CsVOBr2Cl2 in C2 | mBEEF | theoretical band gap: 1.37 eV
α-Zr2N2S | TPSS | theoretical band gap: 0.68 eV [lab value: Zr2N2S (P63/mmc): optical gap = 2.9 eV (film, nanostructure, 99 nm, ellipsometry)]
CdAl2S4 in R-3m | GW (G₀W₀@r2SCAN) | theoretical band gap: 2.87 eV [lab value: CdAl2S4 (I-4): band gap = 3.94 eV (single crystal, 85 K, transmittance and reflectance)]
Mo3WO12 in Pm | hybrid DFT (HSE06) | theoretical band gap: 2.58 eV
BaAl2PtSi in I4mm | optB86b-vdW | theoretical band gap: 0.00 eV
ordered Hf0.5Ti0.5SnC2 in P3m1, -1% equibiaxial strain in (11-20) | GW (G₀W₀@r2SCAN) | theoretical band gap: 1.76 eV
CsVI3 in P63/mmc | LDA+U (remark: not the ground state) | theoretical band gap: 1.94 eV
ordered Mg0.25Zn0.75Se0.25Te0.5S0.25 in Pm | HISS | theoretical band gap: 1.67 eV
4H-zinc monosulfide in P63mc, under uniaxial strain of +1% in the [0001] direction, other dimensions fixed | DFT (PBEsol) | theoretical band gap: 2.06 eV [lab value: unstrained ZnS (4H, P63mc): band gap = 3.85 eV]
manganese fluorotitanate in R-3, at the lattice parameters of MnNiF6 | PBEsol+DMFT | theoretical band gap: 4.36 eV
dipotassium monosulfide in P42/mnm | r2SCAN+rVV10 | theoretical band gap: 1.71 eV
3R-tungsten(IV) selenide | DFT-LDA | theoretical band gap: 0.88 eV [lab value: WSe2 (phase not stated): band gap = 1.2 eV (indirect, bulk, p-type)]
YCuS2 in Cm | hybrid DFT (HSE06) | theoretical band gap: 2.48 eV
ordered SrS0.5Te0.5 in R-3m | DFT-LDA | theoretical band gap: 1.57 eV
Sc2InF7 in Cmmm | DD-r2SCANH | theoretical band gap: 6.52 eV
hafnium disilicide in Cmcm, at the lattice parameters of NbSi2 | DFT (r2SCAN) | theoretical band gap: 0.00 eV [lab value: unstrained HfSi2 (Cmcm): band gap = 0 eV (metallic, no gap)]
β-gold monoselenide in C2/m, +1% uniaxial deformation along [001] | r2SCAN-L | theoretical band gap: 0.00 eV [lab value: unstrained AuSe (α, C2/m): band gap = 0.6 eV (bulk)]
PbSn5Se6 in C2/m, shear strain of +3.6% between the [001] and [010] directions | hybrid DFT (HSE06) | theoretical band gap: 0.00 eV
Cs2AuBr in Fm-3m | HSEsol | theoretical band gap: 3.59 eV
LaMnSi3 in I4mm | DFT-LDA | theoretical band gap: 0.00 eV
MnRuAuAl in F-43m | r2SCAN+SOC | theoretical band gap: 0.00 eV
BiTlSe3 in R3m | HSE06+D3(BJ) | theoretical band gap: 0.59 eV
ordered Ba0.5Sr1.5MgSbAs in Cm | r2SCAN+SOC | theoretical band gap: 1.08 eV
Na2HgSiSe4 in I-42m | DFT (PBEsol) | theoretical band gap: 0.61 eV